First-principles data

In the lab, ZnS (P63mc) shows a volume of 19.78 Å³/atom (16-layer polytype, diffraction). At the MACE-MPA-0 (machine-learned potential) level, zinc sulfide (ZnS) (space group P6_3mc) shows a volume of 20.2 Å³ per atom.

According to DFT (r2SCAN), the La-Pt-Hg compound La2Pt3Hg3 (space group Amm2) has a volume of 23.1 Å³ per atom.

At the DFT-PBEsol level, lanthanum yttrium aluminum oxide (LaYAl2O6) (space group Imm2) (-1.6% uniaxial strain along [100]) shows an energy relative to the unstrained cell of 2.996 meV/atom and a uniaxial stress, positive in tension of -5.543 GPa.

According to optB88-vdW, strontium tin oxide (Sr2SnO4) (space group P2_1/c) (+0.8% uniaxial strain along [010]) has a mean electron mass of 0.40 electron masses.

At the DFT-PBEsol level, the Zr-Ag-Al compound ZrAgAl (space group P-62m) (on the lattice of ZrPtAl) shows a density of states within about 0.2 eV of the Fermi level of 0.683 states/eV per atom, an elastic constant C11 of 203.9 GPa, an elastic constant C12 of 73.08 GPa, an elastic constant C13 of 180.9 GPa, an elastic constant C33 of 94.22 GPa and an elastic constant C44 of 95.16 GPa.

At the DFT-PBEsol level, a 2D slab of Sb2SeS2 (+3% biaxial strain in its plane) shows a hole mass (harmonic mean over directions) of 0.770 m_e, an energy relative to the unstrained cell of 6.882 meV/atom and a mean in-plane stress, positive in tension of 0.875 N/m.

According to DFT-PBEsol, scandium silver oxide (ScAg2O4) (space group I4_1/a) (+1.5% uniaxial strain along [001], other dimensions held) has an energy relative to the unstrained cell of 1.859 meV/atom and a uniaxial stress, positive in tension of 3.766 GPa.

At the rVV10 level, AlInB2P4 (space group P3m1) (remark: doubtful: it includes the strain energy of another functional's geometry) shows an energy of formation of -0.03 eV per atom.